Computed values

When rubidium hafnium zirconium oxide (Rb2HfZr3O9) (space group R3m) (compare: mixture) is calculated with RPBE, the volume in RPBE is 16.13 Å³ per atom and the formation energy in RPBE is -2.857 eV per atom.

We ran RPBE on calcium manganese technetium oxide (CaMnTc2O6) (space group R3) (compare: mixture) and found that its volume in RPBE is 11.88 Å³ per atom, its formation energy in RPBE is -1.563 eV per atom and its largest moment on an atom in RPBE is 4.04 μB.

When Au6SeS3 (space group P1) (compare: mixture) is calculated with RPBE, the volume in RPBE is 27.98 Å³ per atom and the formation energy in RPBE is -0.111 eV per atom.

We ran RPBE on magnesium rhodium hydride (MgRh2H6) (space group I4/mmm) (compare: mixture) and found that its volume in RPBE is 11.13 Å³ per atom and its formation energy in RPBE is -0.008 eV per atom.

We ran RPBE on NaTiO(BO3) (space group P-6c2) (compare: mixture) and found that its volume in RPBE is 12.41 Å³ per atom and its formation energy in RPBE is -2.442 eV per atom.

When the W-Ni-Ir compound WNiIr (space group P21/m) (compare: mixture) is calculated with RPBE, the volume in RPBE is 14.02 Å³ per atom and the formation energy in RPBE is -0.217 eV per atom.

We ran RPBE on ruthenium platinum antimonide (Ru4Pt4Sb) (space group Cmmm) (compare: mixture) and found that its volume in RPBE is 16.52 Å³ per atom and its formation energy in RPBE is -0.078 eV per atom.

When barium lanthanum arsenide (Ba2La3As4) (space group R-3m) (compare: mixture) is calculated with RPBE, the volume in RPBE is 37.61 Å³ per atom and the formation energy in RPBE is -1.301 eV per atom.

We ran RPBE on strontium nickel antimonide (SrNi5Sb3) (space group Cmcm) (compare: mixture) and found that its volume in RPBE is 18.81 Å³ per atom and its formation energy in RPBE is -0.333 eV per atom.

When potassium tetrabromoplatinate (space group P4/mmm) (compare: mixture) is calculated with RPBE, the volume in RPBE is 40.04 Å³ per atom and the formation energy in RPBE is -1.145 eV per atom. Experiment gives it a formation enthalpy of -915 kJ/mol, or -1.355 eV/atom (298 K).

We ran RPBE on Ba2Cu3O4Br2 (space group I4/mmm) (compare: mixture) and found that its volume in RPBE is 22.60 Å³ per atom, its formation energy in RPBE is -1.355 eV per atom and its largest moment on an atom in RPBE is 0.40 μB. Experiment gives it a volume of 20.31 Å³/atom (diffraction).

When nickel monoaluminide (space group P213) (compare: structure) is calculated with RPBE, the volume in RPBE is 12.68 Å³ per atom and the formation energy in RPBE is -0.613 eV per atom. In experiments on NiAl (Pm-3m), the volume is 11.96 Å³/atom (diffraction). In experiments on NiAl (CsCl type, Pm-3m), the formation enthalpy is -0.614 eV/atom (298 K).

We ran RPBE on cubic CaZrF6 (space group Fm-3m) (compare: mixture) and found that its volume in RPBE is 20.68 Å³ per atom and its formation energy in RPBE is -3.787 eV per atom.

We ran RPBE on the Li-Er-Rh compound LiErRh2 (space group Fm-3m) (compare: mixture) (remark: 4f levels left out) and found that its volume in RPBE is 16.73 Å³ per atom and its formation energy in RPBE is -0.510 eV per atom.

When cesium molybdenum oxide (Cs3MoO3) (space group R-3) (compare: mixture) is calculated with RPBE, the volume in RPBE is 31.69 Å³ per atom and the formation energy in RPBE is -1.387 eV per atom.

When LiMnPO4·6H2O (space group R3) (compare: mixture) is calculated with RPBE, the volume in RPBE is 9.48 Å³ per atom, the formation energy in RPBE is -1.178 eV per atom and the largest moment on an atom in RPBE is 4.22 μB.

When beryllium palladium sulfide (Be2PdS3) (space group P42/mmc) (compare: mixture) is calculated with RPBE, the volume in RPBE is 16.44 Å³ per atom and the formation energy in RPBE is -0.754 eV per atom.

We ran RPBE on lithium aluminum sulfate (space group P-4) (compare: mixture) and found that its volume in RPBE is 16.37 Å³ per atom and its formation energy in RPBE is -1.683 eV per atom.

When Rb2LiAlF6 (space group Fm-3m) (compare: structure) is calculated with RPBE, the volume in RPBE is 15.08 Å³ per atom and the formation energy in RPBE is -3.030 eV per atom.

We ran RPBE on Li2CaSiO4 (space group I-42m) (compare: mixture) and found that its volume in RPBE is 11.14 Å³ per atom and its formation energy in RPBE is -2.525 eV per atom. When it is measured, the volume is 10.33 Å³/atom (diffraction).

When NaIn2PS2 (space group I-4m2) (compare: mixture) is calculated with RPBE, the volume in RPBE is 28.32 Å³ per atom and the formation energy in RPBE is -0.639 eV per atom.

We ran RPBE on calcium nitride fluoride (space group I41/amd) (compare: mixture) and found that its volume in RPBE is 16.51 Å³ per atom and its formation energy in RPBE is -1.877 eV per atom.

We ran RPBE on the Sr-Cu-Bi compound SrCuBi (space group P63/mmc) (compare: mixture) and found that its volume in RPBE is 29.61 Å³ per atom and its formation energy in RPBE is -0.528 eV per atom.

We ran RPBE on YAcPdSe2S (space group Cmcm) (compare: mixture) and found that its volume in RPBE is 24.43 Å³ per atom and its formation energy in RPBE is -1.642 eV per atom.

When cesium lithium zinc chloride (Cs2Li5Zn2Cl11) (space group R3) (compare: mixture) is calculated with RPBE, the volume in RPBE is 34.27 Å³ per atom and the formation energy in RPBE is -1.658 eV per atom.

We ran RPBE on scandium phosphide (ScP2) (space group P21/c) (compare: mixture) and found that its volume in RPBE is 17.50 Å³ per atom and its formation energy in RPBE is -0.897 eV per atom.